First-principles data

AlCo$_8$ (I4/mmm)
functional: r2SCAN
DOS within ~0.2 eV of E$_F$: 0.608 states/eV per atom
spin polarization near the Fermi level: -53.91 %
highest spin moment of any atom: 1.749 Bohr magnetons

ZnCu$_2$Ca$_2$O$_2$S$_2$ (I4/mmm), +1.5% (100) biaxial strain
functional: PBEsol
electron effective mass m*: 0.21 m0

Rb2Al2PbSn (P4mm)
functional: r2SCAN
remark: doubtful
reflectivity at 589 nm: 54.29 %
optical constant k at λ = 589 nm: 3.032

SnSi4O9 (C2), at 3 GPa
functional: r2SCAN+rVV10
V/N: 10.8 Å3/atom

C30H36Br2N2O4 (P-1), at 0.5 GPa
functional: rVV10
remark: doubtful: the cell isn't fully relaxed
V/N: 8.9 Å3/atom
measured: C30H36Br2N2O4 (P-1) at ambient pressure: volume = 9.52 Å³/atom (153 K, diffraction)

ordered Ga$_{0.625}$Al$_{0.375}$As (R3m)
functional: r2SCAN
computed band gap: 1.22 eV

AuPrO$_3$ (R$\bar{3}$c), constrained to the PrCuO$_3$ lattice
functional: SOGGA
magnetic moment per atom: 0.39 Bohr magnetons per atom

Ni$_4$Pt$_3$Co$_2$Mn$_3$ (P2/m), under +3.38% shear between [100] and [010]
functional: r2SCAN
DOS within ~0.4 eV of E$_F$: 0.772 states/eV per atom
spin polarization near the Fermi level: -43.07 %
highest spin moment of any atom: 3.725 Bohr magnetons

ordered Ba$_{1.5}$Sr$_{0.5}$MnO$_3$ (C2)
functional: r2SCAN
DOS within ~0.4 eV of E$_F$: 0.113 states/eV per atom
spin polarization near the Fermi level: 0.81 %
highest spin moment of any atom: 3.492 Bohr magnetons

Ag$_3$RhLi$_4$ (R$\bar{3}$m)
functional: vdW-DF-C09
formation energy per atom: -0.11 eV per atom

ordered Cd$_{0.5}$Hg$_{0.5}$S$_{0.5}$Te$_{0.5}$ (P3m1)
functional: PBEsol
Voigt–Reuss–Hill shear modulus: 13.82 GPa
E$_{VRH}$: 37.85 GPa
second-order elastic constant C$_{11}$: 67.84 GPa
second-order elastic constant C$_{12}$: 40.74 GPa
second-order elastic constant C$_{13}$: 34.36 GPa
second-order elastic constant C$_{33}$: 80.05 GPa

Au$_4$Pd$_2$Ti (C2/m)
functional: EAM (force field)
Voigt–Reuss–Hill shear modulus: 31.25 GPa
E$_{VRH}$: 87.94 GPa
Poisson's ratio from the Hill-averaged bulk and shear moduli: 0.407
longitudinal sound speed in the polycrystalline material: 3.645 km/s
aggregate shear-wave velocity V$_S$: 1.444 km/s
Θ$_D$ (elastic): 191.0 K

HfZrO4 (P-4m2), +2.4% biaxial strain in the (001) plane
functional: PBEsol
perpendicular strain ε$_⊥$ along the (001) normal: -0.893 %

Zn$_5$Be$_2$S$_5$Se$_2$ (R3m)
functional: SG4
electron effective mass m*: 0.18 m0

PtHf$_3$S$_2$Se$_6$ (P2/m), [010] axis strained uniaxially by -0.5%
functional: HSE06+D3
cell parameter a: 6.306 angstrom
b-axis length: 3.662 angstrom
unit-cell parameter c: 12.39 angstrom
ρ: 7.364 g cm⁻³
average nearest-neighbor distance: 2.561 angstrom
shortest Pt–X distance (X in the first shell): 2.411 angstrom

Ir$_2$CrGe (Fm$\bar{3}$m)
functional: PBEsol
V/N: 13.9 Å3/atom

Pt$_3$Zr (I4/mmm), constrained to the ZrAl$_3$ lattice
functional: MS2
DOS within ~0.2 eV of E$_F$: 0.480 states/eV per atom
avg. Fermi velocity v$_F$: 4.596 10⁵ m/s

Al$_2$SnNi$_4$Y (R$\bar{3}$m)
functional: r2SCAN
formation energy per atom: -0.40 eV per atom

Rh$_2$USi$_2$ (Fmmm), +0.75% (110) biaxial strain
functional: r2SCAN
magnetic moment per atom: 0.00 Bohr magnetons per atom

PbZn4S5 (I4/mmm)
functional: r2SCAN
V/N: 18.6 Å3/atom

Hf$_3$Sc$_5$C$_8$ (R$\bar{3}$m)
functional: PBEsol
formation energy per atom: -0.54 eV per atom

Pt$_4$BSi (C2/m)
functional: PBEsol
formation energy per atom: -0.49 eV per atom

Al$_3$Ni$_5$ (P3m1)
functional: PET-OMat-S (machine-learned potential)
bulk modulus K: 146 GPa

Pb3ZnTe4 (P-43m)
functional: HSE06
computed band gap: 0.34 eV